Computed values

Task: estimate the GGA-PBE result for rock-salt titanium(IV) carbide (Fm-3m, No. 225).
Answer: V/N 10 Å3/atom
In experiments on it, the volume is 10.13 Å³/atom (diffraction).

Task: estimate the PET-OMat-S (machine-learned potential) result for tetragonal ReMnAl2Sn2 (P-4m2, No. 115).
Answer: V/N 18 Å3/atom

Q: What does MACE-MPA-0+D3(BJ) (machine-learned potential) give for hexagonal AlBN2 (P-6m2, No. 187)?
A: The V/N is 11 Å3/atom.

Task: estimate the DFT-LDA result for cubic TiNbCo4 (F-43m, No. 216).
Answer: V/N 12 Å3/atom

Q: What does PET-MAD-S 1.6 (machine-learned potential) give for hexagonal SrCuSb (P6_3/mmc, No. 194) (uniaxial strain ∥ [0001]: +1%)?
A: The V/N is 26 Å3/atom.

Q: What does PET-OMAD-S (machine-learned potential) give for Al2Cu (Immm)?
A: The V/N is 14 Å3/atom.
Measurements on Al2Cu (I4/mcm) find a volume of 14.96 Å³/atom (diffraction).

Task: estimate the PBE+D3(BJ) result for skippenite (Bi2Se2Te) (R-3m, No. 166) (uniaxial strain ∥ [11-20]: +0.8%).
Answer: V/N 30 Å3/atom
In the lab, unstrained Bi2Se2Te (R-3m) shows a volume of 29.43 Å³/atom (diffraction).

Task: estimate the GGA-PBEsol result for tetragonal KGaSe2 (I-42d, No. 122) ((001) biaxial strain, ε = +0.8%).
Answer: V/N 28 Å3/atom